DFT results

DFT-r2SCAN predicts that tetragonal CaPd₂P₄ (space group I4/mmm) has a volume of 18.9 Å³/atom.
PET-OMat-S (machine-learned potential) predicts that tetragonal Ti₆MoW₃Al₂ (space group I4mm) has a shear modulus (Hill average) of 36.53 GPa, a Young's modulus (Hill average) of 101.1 GPa, a highest zone-centre vibration of the computed cell of 318.1 cm⁻¹, an energy of mixing from Ti3Mo2Al and Ti3W2Al in the P4/mmm structure of 1.984 meV/atom, a Poisson's ratio (Hill average) of 0.384 and a longitudinal speed of sound in a polycrystal of 4.789 km/s.
DFT-r2SCAN gives tetragonal Pt₅Au (space group P4/mmm) (+2.4% biaxial strain in the (001) plane) a lattice constant a of 2.860 Å, a lattice constant c of 11.57 Å, a density of 20.57 g/cm³, a mean distance to the nearest neighbour of 2.777 Å, a shortest distance from Pt to its first shell of neighbours of 2.754 Å and a longest distance from Pt to its first shell of neighbours of 2.863 Å.
DFT (LDA) predicts that tetragonal SrTiO3 (space group I4/mcm) (+3.6% shear strain between [110] and [001]) has a calculated smallest direct gap of 1.787 eV. Experimentally, unstrained SrTiO3 (perovskite, I4/mcm) has a band gap of 3.26 eV (single crystal, 3 K, optical absorption).
DFT-HSE06 gives tetragonal Cs₂CdCl₂Br₂ (space group I4/mmm) a volume of 36.7 Å³/atom.
vdW-DF-cx gives SrPt3Ag2 (space group P6/mmm) a volume of 19.3 Å³/atom.
rVV10 gives trigonal HfTi₂S₅Se (space group P3m1) (on the lattice of HfZr2S5Se) (remark: without LO-TO splitting) a highest zone-center phonon frequency of 307 cm-1.
LAK predicts that hexagonal W₄GaC₂As (space group P-6m2) (remark: doubtful: it includes the strain energy of another functional's geometry) has a formation energy of 0.24 eV/atom.